Calculated properties

compound & symmetry & case & theory & remark & result & experiment \\
\hline
Ca₃O₄Ta & P2/c & - & WC & - & density of states within about 0.4 eV of the Fermi level 0.156 states/eV per atom & - \\
GeInO₇SiY & P1 & - & HSE06 & - & density 4.859 g/cm³; mean distance to the nearest neighbour 1.767 Å; lattice constant a 4.817 Å; lattice constant b 5.559 Å; lattice constant c 5.622 Å; mean distance from Ge to its 4 nearest neighbours 1.742 Å & - \\
alpha-MnSe & Fm3̄m & - & MGGAC & not the ground state & largest spin moment on one atom 4.580 μB & - \\
BaPb₃S₆Zn₂ & C2/m & - & PBEsol & - & calculated smallest direct gap 0.676 eV & - \\
GeSiSn & P3̄m1 & +3.6% [112̄0]/[11̄00] shear strain & PBEsol & without LO-TO splitting & highest zone-center phonon 413 cm⁻¹ & - \\
cubic Laves phase Cr₂Nb & - & +0.8% [001] uniaxial strain & PET-OMat-S (machine-learned potential) & - & volume 14 Å³ per atom & unstrained Cr2Nb (Fd-3m): volume = 14.13 Å³/atom (diffraction) \\
LaFeNiSi2 & I-4m2 & - & MACE-MPA-0 (machine-learned potential) & - & elastic constant C44 75.28 GPa; Poisson's ratio (Hill average) 0.230; longitudinal speed of sound in a polycrystal 5.627 km/s; transverse speed of sound in a polycrystal 3.331 km/s; elastic Debye temperature 433.1 K & - \\
AuPSr₂ & R3m & - & HSE06 & - & calculated band gap 0.9 eV & - \\
CMg₂ & Fm3̄m & biaxially strained by +1.5% in the (001) plane & vdW-DF3-opt1 & - & lowest optical phonon at the zone centre (negative if imaginary) 355.3 cm⁻¹ & - \\
BrCl₃PdTl₂ & Amm2 & - & HSE06 & - & formation energy -0.9 eV per atom & - \\
Ir₂NiPt & I4̄m2 & - & HSE06 & - & density of states within about 0.2 eV of the Fermi level 0.812 states/eV per atom; mean Fermi velocity 4.574 10⁵ m/s & - \\
BaY2O4 & Fd-3m & - & HISS+SOC & - & bulk modulus 117 GPa & - \\
Ga3AlAsSb2P & Pm & - & HSEsol & - & volume 24 Å³ per atom & - \\
LiNbO2 & R3m & - & PBEsol & without LO-TO splitting & highest zone-center phonon 632 cm⁻¹ & - \\
AgAuPdZr & Pmmm & - & HSE06 & - & bulk modulus 131 GPa & - \\
Cl₂Pb₂Te & P3̄m1 & - & LDA & without LO-TO splitting & highest zone-center phonon 182 cm⁻¹ & - \\
AlB3N4 & P-4m2 & +3.6% biaxial strain in the (001) plane, other dimensions held & HSE06 & - & calculated smallest direct gap 4.622 eV & - \\
Br₂IIn & Cm & - & HSE06+D3 & - & volume 36 Å³ per atom & - \\
NbNi5 & Cmmm & - & r2SCAN & - & volume 12 Å³ per atom & - \\
F₆NO₂V & Cmmm & at p = 2 GPa & r2SCAN+D3(BJ) & - & lattice constant a 6.630 Å; lattice constant c 5.345 Å; density 3.084 g/cm³; mean distance to the nearest neighbour 1.577 Å & - \\
PSe₂Y₃ & P3̄m1 & same cell size and shape as Y₃PS₂ & r2SCAN & - & density of states within about 0.2 eV of the Fermi level 0.361 states/eV per atom; Drude plasma energy (mean over directions) 5.781 eV; Drude plasma energy (in the basal plane) 5.762 eV; Drude plasma energy (along c) 5.819 eV; resistivity times mean free path, ρλ (mean over directions) 13.38 10⁻¹⁶ Ω m²; resistivity times mean free path, ρλ (in the basal plane) 13.58 10⁻¹⁶ Ω m² & - \\
TlGaF4 & P4/mmm & - & HSE06+BSE & - & binding energy of the lowest direct exciton 0.974 eV; energy of the lowest bright exciton 4.954 eV; refractive index at 589 nm with excitons 1.831 & - \\
Mg3ZnS4 & P-43m & - & PBEsol & - & static dielectric constant 7 & - \\
NaSe₂Tl & P6̄m2 & - & WC & - & lowest optical phonon at the zone centre (negative if imaginary) 66.75 cm⁻¹ & - \\
AgLiMg₂ & Fm3̄m & same cell size and shape as Mg₂PtAg & BEEF-vdW & - & density of states within about 0.2 eV of the Fermi level 0.332 states/eV per atom; mean Fermi velocity 10.38 10⁵ m/s & - \\
HfPtS₈Sn₂ & C2/m & biaxially strained by -3% in the (100) plane & r2SCAN & without LO-TO splitting & highest zone-center phonon 348 cm⁻¹ & - \\
CaVPt2Sn & I-4m2 & - & PET-OMat-S (machine-learned potential) & without LO-TO splitting & highest zone-center phonon 205 cm⁻¹ & - \\
Ag₂AsBa₂Sn & P6̄m2 & - & AM05 & - & volume 29 Å³ per atom & - \\
Be3Cd2Zn2Se7 & R3m & - & HLE16 & - & hole mass (harmonic mean over directions) 0.756 m_e & - \\
Sc2AsSe & P4/mmm & - & TPSS & - & density of states within about 0.2 eV of the Fermi level 0.399 states/eV per atom; mean Fermi velocity 6.186 10⁵ m/s & - \\
Co₂MnSe₄Zn & P4̄2m & - & HSE06 & - & volume 24 Å³ per atom & - \\
Al₂As₂GaSb & P1 & - & PBEsol & - & formation energy -0.3 eV per atom & - \\